Simulation summary

hexagonal MnIn2Al6 in P-62c, #190 was studied in BEEF-vdW, where its magnetization M equals 0.34 Bohr magnetons per atom.
Within rev-vdW-DF2, hexagonal PbTe (lead telluride) in P6_3mc, #186 is found to have a mean atomic volume of 36.8 Å^3/atom. Measurements on PbTe (Fm-3m) find a volume of 33.73 Å³/atom (diffraction).
Within SCAN+rVV10, tetragonal CBr4 (carbon tetrabromide) in I-42m, #121 (at 3 gigapascals) is found to have a mean atomic volume of 24.4 Å^3/atom. As measured, CBr4 (C2/c) at ambient pressure has a volume of 31.88 Å³/atom (diffraction).
Within DFT-r2SCAN, MgSc3S in Cmmm is found to have a calculated bandgap energy of 0.00 eV.
Within PBEsol+DMFT, tetragonal CoNiP in P4/nmm, #129 (ε_biax = -3% in the (100) plane) is found to have a max. long-lived d moment (PM state) of 0.084 μ_B, a largest instantaneous d-shell magnetic moment of 1.372 μ_B and a quasiparticle mass enhancement factor m*/m_b of 1.294.
Within DFT (LDA), orthorhombic TaTiCo10 in Pmmm, #47 is found to have a calculated bandgap energy of 0.00 eV.
Within r2SCAN+rVV10, Ta5Si2C7 in R3m (on the lattice of Ge5Si2C7) is found to have a DOS within ~0.4 eV of E_F of 0.632 states/eV per atom.
Within PET-OMat-S (machine-learned potential), tetragonal RbMnS2 in I-4m2, #119 (remark: not the ground state) is found to have a mean atomic volume of 25.1 Å^3/atom.